Hf₂ZrCo₃ (110) surface (P4/mmm, No. 123), 8.8 Å thick film by r2SCAN (remark: doubtful) => largest single-site spin moment (m_max) 1.411 μB
Na₂SrCoO₄ (100) surface (I-4, No. 82), 5.7 Å thick film by HISS => largest single-site spin moment (m_max) 2.208 μB
KNaRu₂O₆ (001) surface (C2/c, No. 15), 13.7 Å thick film by r2SCAN (remark: not the ground state) => largest single-site spin moment (m_max) 0.483 μB
Ba2RuO2Se2 (C2/m), (010) surface, 4.0 Å film by r2SCAN => largest single-site spin moment (m_max) 1.147 μB
H₆AsNO₄ (I-42d, No. 122), arsenic-site tin, substitution level 1/4 by r2SCAN+D3(BJ) (remark: doubtful: the cell's symmetry or starting geometry may have kept it from a lower structure) => largest single-site spin moment (m_max) 0.184 μB
spinel GeCu₂O₄ by LDA+U => largest single-site spin moment (m_max) 0.642 μB [measured: ordered moment 0.89 μB (for Cu, 2 K, neutron powder diffraction)]
triclinic BiTaO₄, bismuth-site molybdenum (site 2 of 2), substitution level 1/4 by HSE06 (remark: doubtful: differences from other cells or methods may come from unequal k-meshes, smearings or other settings) => largest single-site spin moment (m_max) 1.895 μB
Nb₅CrCN₅ (Pm, No. 6), niobium-site hafnium (site 2 of 5), substitution level 1/10 by HISS (remark: not the ground state) => largest single-site spin moment (m_max) 3.133 μB
NiSbO₄ (I4₁md, No. 109) by HSE06 => largest single-site spin moment (m_max) 1.175 μB
Mn₂GeI₆ (P-31m, No. 162), 2D sheet, layer count 1 by PBEsol+SOC (remark: not the ground state) => largest single-site spin moment (m_max) 4.342 μB, maximum absolute m_orb over all atomic sites 0.027 μB
NiRhF₆ (R-3, No. 148) by optB88-vdW => largest single-site spin moment (m_max) 1.704 μB
LiTiSi₂O₆ pyroxene (001) surface, 7.4 Å thick film by PBEsol => largest single-site spin moment (m_max) 0.077 μB
Cs₂NaFeCl₆ double perovskite (110) surface, 14.5 Å thick film by r2SCAN => largest single-site spin moment (m_max) 4.065 μB
fergusonite LuNbO₄ (C2/c, No. 15), lutetium-site rhenium, substitution level 1/4 by HSE06 (remark: doubtful: two programs disagree under PBEsol) => largest single-site spin moment (m_max) 1.220 μB
CaV₂O₅ (P2₁/m, No. 11) by vdW-DF2 => largest single-site spin moment (m_max) 0.899 μB
FrCrSe₂ (11-20) surface (R-3m, No. 166), 3.9 Å thick film by HISS => largest single-site spin moment (m_max) 3.225 μB